Simulation summary

## ordered Hf0.25Zr0.5Ti0.25N in C2/m, No. 12
PET-MAD-S 1.6 (machine-learned potential) results
volume: 11.4 Å³ per atom

## Zr2O3S in Pmm2, No. 25, +1% biaxial strain in the (001) plane
PET-OMat-S (machine-learned potential) results
volume: 17.1 Å³ per atom

## Ni3PtPd3Fe in P-4m2, No. 115, on the lattice of FeCo3PtNi3
PBEsol results
mean distance to the nearest neighbour: 2.436 Å
mean distance from the Pd site to its 12 nearest neighbours: 2.529 Å

## ordered Zn0.5Hg0.5Te in P-4m2, No. 115, +0.5% biaxial strain in the (001) plane
LDA results
calculated band gap: 0.18 eV

## TiHf2S6 in C2/m, No. 12, +2% biaxial strain in the (001) plane, other dimensions held
PBE+D3(BJ) results
calculated smallest direct gap: 0.439 eV

## ordered Ta0.5Nb0.5W in P2/m, No. 10
WC results
remark: doubtful: it includes the strain energy of another functional's geometry
energy of formation: -0.06 eV per atom

## Sn3ZrS8, two-dimensional crystal, +1.5% uniaxial strain in its plane, at right angles to a shortest lattice vector, other dimensions held
PBE0@PBE results
calculated smallest direct gap: 2.775 eV

## CuBiSe2 in R-3m
PBEsol results
energy of formation: -0.19 eV per atom
lab value: CuBiSe2 (phase not stated): formation enthalpy = -105.9 kJ/mol (298 K, EMF)

## zinc blende boron monophosphide in F-43m, No. 216
PBEsol results
Poisson's ratio (Hill average): 0.134
Vickers hardness (empirical estimate): 24.73 GPa
longitudinal speed of sound in a polycrystal: 11.35 km/s
transverse speed of sound in a polycrystal: 7.383 km/s
elastic Debye temperature: 1066 K
lab value: Poisson's ratio = 0.19, Vickers hardness = 28 GPa (polycrystal, load 10 N, Vickers microhardness), Debye temperature = 985 K

## LaCa3Ge8 in P-4m2, No. 115, +0.5% biaxial strain in the (100) plane
PET-OMAD-S (machine-learned potential) results
volume: 23.0 Å³ per atom

## NbScH2 in Pmmm, No. 47, +1.6% uniaxial strain along [100]
PBE results
lowest optical phonon at the zone centre (negative if imaginary): 140.2 cm⁻¹

## Pd3NiGe2Si2 in Pm, +1.5% uniaxial strain along [100]
PBE results
lattice constant a: 5.681 Å
lattice constant b: 3.475 Å
lattice constant c: 6.168 Å
density: 7.900 g/cm³
mean distance to the nearest neighbour: 2.431 Å
shortest distance from Ni to its first shell of neighbours: 2.403 Å